With PBEsol+DMFT, we obtain for RhIr5Hf6 in P-1 a largest screened d-shell local moment in the paramagnetic phase of 0.050 μ_B and a maximum short-time (τ = 0) d-shell moment of 1.211 μ_B.

With vdW-DF2, we obtain for the (010) surface of Ba3Pd2Cu2 in C2/m (10.9 Å film) a near-Fermi-level density of states (DOS, window half-width ≈ 0.2 eV) of 0.541 states/eV per atom.

With PET-MAD-S 1.6 (machine-learned potential), we obtain for Sn5SSe4 in C2/m a ΔE_f of -0.42 eV atom⁻¹.

With PET-OMat-S (machine-learned potential), we obtain for LaAuN in P4/nmm a G_H of 44.60 GPa, an E_Hill of 117.1 GPa, a single-crystal elastic constant C11 of 165.1 GPa, a single-crystal elastic constant C12 of 81.77 GPa, a single-crystal elastic constant C13 of 68.08 GPa and a single-crystal elastic constant C33 of 170.4 GPa.

Calculations on Al substituting for Si (5-fold site) in SrNiSi3 in I4mm (1 in 27) with OFR2 (remark: doubtful: it includes the strain energy of another functional's geometry) yield a ΔE_sub of 0.26 eV.

Calculations on BiB2O4F in P32 with HSE06 yield a cell parameter a of 6.755 angstrom and a unit-cell edge length c of 6.459 angstrom. In the lab, BiB2O4F (P32) shows a = 6.715, c = 6.469 Å (diffraction).

Calculations on Vac_Ti⁰ in a sheet of Ti2ZrSe6 (27-site supercell) with HISS yield a calculated maximum bandgap in the neighbourhood of the Fermi energy of 1.691 eV and a calculated energy gap between occupied and unoccupied states of 1.691 eV.

With PBEsol, we obtain for MoHfSi (10-10) in P-62m (12.1 Å thin film) a WF of 4.13 eV.

Calculations on Sb_Al⁰ (next to 3 As and 1 Sb) in Al2Ga5As4Sb3 in P1 (42-site supercell) with r2SCAN (remark: doubtful) yield a net spin magnetic moment per cell of 0.222 μ_B and a largest atomic spin magnetic moment of 0.036 μ_B.

Calculations on AlGaRu4Sc2 in P4/mmm with TM yield a calculated E_g of 0.00 eV.

With r2SCAN, we obtain for Al_In in GaIn4P5 in I-4 (doped with 25% aluminum) a calculated maximum bandgap in the neighbourhood of the Fermi energy of 1.755 eV and a calculated energy gap between occupied and unoccupied states of 1.755 eV. Measurements on undoped Ga0.2In0.8P (alloy, F-43m) find a band gap of 1.54 eV (single crystal, 300 K, direct, absorption).

Calculations on antifluorite Mg2Ge in Fm-3m with PBEsol yield a calculated energy gap between occupied and unoccupied states of 0.079 eV and a calculated maximum bandgap in the neighbourhood of the Fermi energy of 0.367 eV. Experiment gives it a band gap of 0.54 eV (polycrystal).